Compound & Space group & Case & Theory & Remark & Average volume per atom [Å³ per atom] & lab value \\
\hline
TiW6Al & R-3m & - & MS1 & - & 15.5 & - \\
zinc-blende SiGe & F-43m & - & GFN1-xTB (tight binding) & - & 23.1 & - \\
TaMo2W3Al2 & C2 & -1.5% biaxial strain in the (001) plane & PET-OMat-S (machine-learned potential) & - & 15.5 & - \\
Ge2Si7C3 & Cm & - & DFT (PBEsol) & - & 15.0 & - \\
RuBi4I2 & I4/m & - & HSE06+D3 & - & 34.2 & - \\
RaMnSeO6 & P312 & at 6 GPa & hybrid DFT (HSE06) & - & 13.4 & - \\
TiVO4 & P2_12_12_1 & - & HSEsol & - & 10.2 & - \\
rock-salt cadmium telluride & - & +1.5% biaxial strain in the (110) plane & DFT (PBEsol) & - & 27.5 & unstrained CdTe (F-43m): volume = 34.01 Å³/atom (diffraction) \\
LiCa2RuO6 & I4/m & -0.8% uniaxial strain along [110] & hybrid DFT (HSE06) & doubtful: the cells may differ in a second way, such as a distortion that only some of them made, so their differences needn't come from the stated change & 11.1 & - \\
PrAgAl3 & I4mm & +0.75% biaxial strain in the (100) plane & hybrid DFT (HSE06) & - & 20.8 & - \\
antiperovskite Sc3InN & - & - & DFT (r2SCAN) & - & 17.8 & volume = 17.60 Å³/atom (diffraction) \\
C18H10Cl2N2O4 & P2_1/c & at 1.5 GPa & r²SCAN+rVV10 & - & 9.2 & C18H10Cl2N2O4 (P21/c) at ambient pressure: volume = 10.73 Å³/atom (305 K, diffraction) \\